Simulation summary

[PBEsol] periclase (magnesium oxide), F-on-O substitution, 12.5% F: calculated largest gap near EF = 3.600 eV, calculated energy gap between occupied and unoccupied states = 0.000 eV; vs lab value: undoped MgO (Fm-3m): band gap = 7.8 eV (direct)
[optB88-vdW] Mg7ZnO8 [P2/m]: calculated largest gap near EF = 3.753 eV, calculated energy gap between occupied and unoccupied states = 3.753 eV
[PBEsol] copper diphosphide [P2₁/c, #14], neutral P vacancy (5-fold site), 24-atom cell: calculated largest gap near EF = 0.344 eV, calculated energy gap between occupied and unoccupied states = 0.000 eV; vs lab value: undoped CuP2 (P21/c): band gap = 1.51 eV (optical absorption edge at room temperature)
[r2SCAN] ordered Ge₁.₅Si₁.₅N₄ [R3, #146]: calculated largest gap near EF = 3.523 eV, calculated energy gap between occupied and unoccupied states = 3.523 eV
[HSE06] strontium metasilicate [Pm3̄m, #221], Sb-on-Si substitution, 1 in 8: calculated largest gap near EF = 2.108 eV, calculated energy gap between occupied and unoccupied states = 0.329 eV, net μ_spin per cell = 0.986 Bohr magnetons, maximum site-projected spin moment = 0.355 Bohr magnetons
[HSE03] wurtzite-derived zinc silicon nitride: calculated largest gap near EF = 4.407 eV, calculated energy gap between occupied and unoccupied states = 4.407 eV
[HSE06] GePtS₂Se₂, two-dimensional crystal: calculated largest gap near EF = 1.897 eV, calculated energy gap between occupied and unoccupied states = 1.897 eV
[PBE+D3(BJ)] Ga₄TeSe₂S [P3m1, #156], Hg-on-Ga substitution (site 1 of 4), 1 in 16: calculated largest gap near EF = 0.305 eV, calculated energy gap between occupied and unoccupied states = 0.000 eV